formula, symmetry, system, functional, remark, result, lab value
CuSb2GaS5, P3m1, -, PBEsol+D3(BJ), -, electronic density of states near the Fermi level (within about 0.2 eV) 0.178 states/eV per atom, -
NaCl-type AlSb, -, -, DFT-PBEsol, -, density ρ 5.361 g/cm³; avg. NN distance r_NN 2.845 Å; a 5.691 Å; minimum pair distance r_min around Al sites 2.845 Å, "AlSb (zincblende, F-43m): density = 4.279 g/cm³"
BN, P63/mmc, NiAs-type input structure, rev-vdW-DF2, -, E_form 0.41 eV atom⁻¹, "BN (hexagonal, P63/mmc): formation enthalpy = -254.4 kJ/mol (298 K)"
As2Te3, -, "2D sheet, uniaxially strained by -1.5% along a shortest lattice vector", DFT-PBEsol, -, a 3.914 Å; cell length b 10.04 Å; avg. NN distance r_NN 2.711 Å; geometric thickness (center to center of the outermost atoms) 5.997 Å; shortest As nearest-neighbour distance 2.636 Å; maximum first-shell As–neighbour separation r_max 2.920 Å, -
Bi2OS2, P4/nmm, -, PET-OMat-S+D3(BJ) (machine-learned potential), -, K_0 67 GPa, -
HfSnS2Se2, P3m1, -1.5% biaxial strain in the (0001) plane, GLLB-SC, -, "calculated direct gap E_g,dir 1.899 eV", -
Ag2In, P63/mmc, at p = 2.5 GPa, CHGNet 0.3.0 (machine-learned potential), -, average volume per atom 19.2 A^3/atom, -
rutile SnO2, P42/mnm, -, PW91, without LO-TO splitting, maximum zone-center phonon frequency (no LO-TO splitting) 723 cm-1, "highest zone-centre phonon = 779.5 cm⁻¹ (rutile, powder, 80 K, Raman spectroscopy)"
Co3Mn, Pm-3m, "(001) biaxial strain, ε = +0.5%", DFT-PBE, doubtful, average volume per atom 10.4 A^3/atom, -
In4As3N, P-43m, -, DFT-PBE, -, average volume per atom 25.5 A^3/atom, -
tetragonal LaOCl, P4/nmm, -, DFT-PBEsol, -, "calculated direct gap E_g,dir 3.988 eV", -
CuAlTi2O6, R3, -, DFT-r2SCAN, doubtful, m_h* (harmonic average over directions) 5.115 m₀, -